At the HSE06 level, KLu2CuSe4 (Cmcm) shows a calculated band gap of 1.77 eV. According to HSE06, Zn₄In₃GaAs₄Te₄ (Cm) has a calculated band gap of 1.31 eV. At the HSE06 level, Sr₃Sn₂Se₅ (P1̄) shows a calculated band gap of 1.72 eV. According to r2SCAN, MgTi₃Zn₂Ga₁₀ (P4/mmm) has a calculated band gap of 0.00 eV. According to r2SCAN+rVV10, Mg₂GeTe₄ (Pnma) has a calculated band gap of 0.68 eV. At the r2SCAN level, CaGa4Ge2 (C2) (no spin) shows a calculated band gap of 0.00 eV. At the r2SCAN level, ScHf₂ZrN₅ (Cmcm) shows a calculated band gap of 0.07 eV. According to HSE06, kyanite-type Al2GeO5 (P-1) has a calculated band gap of 6.08 eV. At the r2SCAN+rVV10 level, Sr₃TaAs₃O (Pnma) shows a calculated band gap of 1.55 eV. According to HSE06, Dy₂Ge₃O₉ (P1̄) (remark: 4f levels left out) has a calculated band gap of 5.15 eV. At the HSE06 level, silicon carbide (P6̄m2) shows a calculated band gap of 1.35 eV. Experiment gives SiC (phase not stated) a band gap of 3.2 eV. According to GW (G₀W₀@r2SCAN), Ra₂CaH₂O₂ (I4/mmm) (start: r²SCAN) has a calculated band gap of 4.81 eV. According to HSE06, SrGa₂SiO₆ (P2₁/c) has a calculated band gap of 5.26 eV. According to HSE06, TlPb₂Cl₅ (P2₁/c) has a calculated band gap of 4.19 eV. According to HSE06, TlBO3 (Pnma) has a calculated band gap of 2.30 eV. According to r2SCAN, Mn₆B₅C (Amm2) has a calculated band gap of 0.00 eV. According to HSEsol, GdCd₅AlSn₅Sb₃As₉ (P1) has a calculated band gap of 0.52 eV. According to r2SCANh, Sr₃Ge₂Sb₄ (P2₁/c) has a calculated band gap of 1.14 eV. At the DD-RSH-CAM with spin-orbit coupling level, CdZn2F6 (P42/mnm) shows a calculated band gap of 9.50 eV. According to r2SCAN, Ba₇CuAl₁₇Se₃₂ (P1) has a calculated band gap of 2.05 eV. According to HSE06+D3, Ba₂AsF (Pbca) has a calculated band gap of 1.98 eV. According to HSE06, UO2(SeO3) (P21/m) has a calculated band gap of 4.07 eV. According to r2SCANh, La₇NiThTa₇O₃₂ (P1) has a calculated band gap of 2.58 eV. According to HSEsol, Cs₁₅AgPd₈I₁₆Cl₃₂ (Imm2) has a calculated band gap of 1.96 eV. According to HSE06, Cd₃SF₄ (R3̄m) has a calculated band gap of 2.15 eV. According to PBEsol, Ca₁₂Si₃O₁₆(OH)₄ (P4₂/n) has a calculated band gap of 4.09 eV. According to r2SCAN, V₂SiC (P6₃/mmc) has a calculated band gap of 0.00 eV. At the HSE06 level, hexagonal GaTe (P63/mmc) shows a calculated band gap of 1.16 eV. As measured, GaTe (P63/mmc) has a smallest direct gap of 1.45 eV (film, optical transmission). According to r2SCAN, Mn₂FeNiGe₂ (P2₁/m) has a calculated band gap of 0.00 eV. At the HSE06 level, Ba₄As₂Se (I4̄2d) shows a calculated band gap of 1.84 eV. According to r2SCANh, BiCu₁₅CdZn₈Ge₇S₃₂ (P1) has a calculated band gap of 1.41 eV. At the HSE06 level, CaMgTe2 (I41/amd) shows a calculated band gap of 2.11 eV.